Simulation summary

- Ti3GaC [Cmmm], neutral Ga interstitial, 30-atom cell, from the pure elements: PBEsol ΔEf 1.24 eV
- WNbSi₃C₅ [P3m1, trigonal], neutral C-on-Si antisite defect (site 2 of 3), 40-atom supercell, elemental reference states: N12 (remark: doubtful: it includes the strain energy of another functional's geometry) ΔEf 4.55 eV
- stannite-type SnZnCu₂S₄: PBEsol C44 42.72 GPa, ν_VRH 0.329, longitudinal sound speed in the polycrystalline material 5.080 km s⁻¹, shear sound speed (polycrystalline) 2.565 km s⁻¹, Debye temperature derived from elastic moduli 318.6 K [lab value: SnZnCu2S4 (I-4): Debye temperature 302 K (single crystal, calorimetric, heat capacity below 7 K)]
- PdTe2 [P-3m1], S substituting for Te, 1 in 36: optB88-vdW DOS within ~0.4 eV of EF 0.490 states/eV per atom
- ordered Mg₀.₇₅Zn₀.₂₅Pt [C2/m, monoclinic], Mg-site In (next to 8 Pt and 4 Zn), 1-in-12 replacement: LDA (remark: doubtful) DOS within ~0.4 eV of EF 0.244 states/eV per atom
- Y2IrNi [Fm-3m], Ca substituting for Y, 1 in 16: PBEsol DOS within ~0.4 eV of EF 0.514 states/eV per atom
- HfWN (hafnium tungsten nitride) [P3m1, trigonal]: MS1 (remark: doubtful: it includes the strain energy of another functional's geometry) ΔHf -0.59 eV atom⁻¹
- LaLuO₃ (lanthanum lutetium oxide) [P3m1, trigonal], (112̄0) slab, slab thickness = 7.5 Å: HSE06@PBE theoretical smallest direct gap 4.651 eV [lab value: LaLuO3 (Pnma): optical gap 5.6 eV (at an unstated temperature, on a single crystal)]
- La-Al compound La₃Al₄ [Immm, orthorhombic]: PBEsol ΔHf -0.36 eV atom⁻¹
- YInI₆ (yttrium indium iodide), neutral Y-on-In antisite defect in a sheet, 32-atom host supercell: r2SCAN ionization potential (IP) 6.83 eV
- Pt-Ni-Al compound PtNiAl₂, (110) film, ≈8-Å-thick layer: r2SCAN work function φ 4.86 eV
- Pb₄GeTe₅(112̄0) surface [R3̄m, rhombohedral], slab thickness = 6.7 Å: r2SCAN electron affinity χ 4.38 eV